Li6MgF8 in #225 was studied in r2SCAN, where its formation energy equals -3.26 eV per atom.
YCo2B2 in #70 was studied in PBE, where its formation energy equals -0.53 eV per atom.
Zr2Mn2N in P-3m1 was studied in r2SCAN+rVV10, where its formation energy equals -0.70 eV per atom.
BaAg2SnS4 in #121 was studied in HSE06, where its formation energy equals -0.89 eV per atom.
Within r2SCAN+D4, UTi2 in R3m is found to have a formation energy of 0.12 eV per atom.
Within r2SCAN, cubic Hf3N4 in I-43d is found to have a formation energy of -1.79 eV per atom.
SbBS3 in #198 was studied in r2SCAN, where its formation energy equals -0.42 eV per atom.
Within r2SCAN, BeB3P3O13 in #1 is found to have a formation energy of -2.45 eV per atom.
Nb5B2P in #140 was studied in PBEsol, where its formation energy equals -0.84 eV per atom.
Within HSE06, PbHfWO6 in #7 is found to have a formation energy of -2.36 eV per atom.
Within PBE, defect chalcopyrite cadmium gallium selenide in #82 is found to have a formation energy of -0.63 eV per atom.
Within r2SCAN, KWF7 in #63 is found to have a formation energy of -2.98 eV per atom.
LuHfNbO6 in P-1 was studied in r2SCAN, where its formation energy equals -3.51 eV per atom.
Within r2SCAN+U, LiMgFeF6 in #35 is found to have a formation energy of -3.15 eV per atom.
Na3Li2Au3O4 in #1 was studied in r2SCAN, where its formation energy equals -1.14 eV per atom.
protactinium tetrachloride in #141 was studied in r2SCAN, where its formation energy equals -2.24 eV per atom. In the lab, it shows a formation enthalpy of -1045 kJ/mol (give or take 0.027, at 298 K, from enthalpies of solution).
Sr3Ga2P4 in C2/c was studied in r2SCAN+rVV10, where its formation energy equals -1.06 eV per atom.
AgNbCl6 in #149 was studied in vdW-DF-cx, where its formation energy equals -1.19 eV per atom.
Within r2SCAN, CaPdSn in #62 is found to have a formation energy of -0.84 eV per atom.
Within HSE06, potassium metaantimonate in #148 is found to have a formation energy of -1.62 eV per atom.
LaOBr in P4/nmm was studied in r2SCAN, where its formation energy equals -3.29 eV per atom.
Within r2SCAN+rVV10, TaS4I in #10 is found to have a formation energy of -0.59 eV per atom.
Within r2SCAN, CaNiO3 in P63/mmc is found to have a formation energy of -1.85 eV per atom.
LaFeSb2 in P4/nmm was studied in r2SCAN, where its formation energy equals -0.69 eV per atom.
Within r2SCAN+rVV10, arsenic nitride in #29 is found to have a formation energy of 0.26 eV per atom.
Within r2SCAN, AgO in Pm-3n is found to have a formation energy of -0.12 eV per atom. Experiment gives AgO (P21/c) a formation enthalpy of -12 kJ/mol (at 298 K).
Within PBE, CsLuSe2 in #194 is found to have a formation energy of -1.67 eV per atom.
Within r2SCAN, Cs2Pd3Se4 in Fmmm is found to have a formation energy of -0.87 eV per atom.
BePO3F in #1 was studied in r2SCAN, where its formation energy equals -2.71 eV per atom.
NaFeSe2 in #33 was studied in r2SCAN+rVV10, where its formation energy equals -0.73 eV per atom.
PbAl2O4 in Ama2 was studied in r2SCAN+rVV10, where its formation energy equals -2.74 eV per atom.
Cs2Fe4O9 in P-3m1 was studied in r2SCAN+U, where its formation energy equals -1.27 eV per atom.